DFT results

compound & symmetry & system & functional & remark & formation enthalpy [eV/atom] & measured \\
\hline
CuBiSe$_2$ & R3m & - & SevenNet-0 (machine-learned potential) & - & -0.18 & CuBiSe2 (phase not stated): formation enthalpy = -105.9 kJ/mol (298 K, EMF) \\
In2Al2As2SbP & P1 & P1 order with 56% unlike pairs & DFT-PBEsol & doubtful: it includes the strain energy of another functional's geometry & -0.24 & - \\
ordered Zn$_{0.25}$Hg$_{0.75}$Te & Cm & - & MACE-MPA-0 (machine-learned potential) & - & -0.25 & - \\
Ti$_2$Ag & I4/mmm & - & DFT-PBEsol & - & -0.09 & formation enthalpy = -6.901 kJ/mol (powder, direct synthesis calorimetry) \\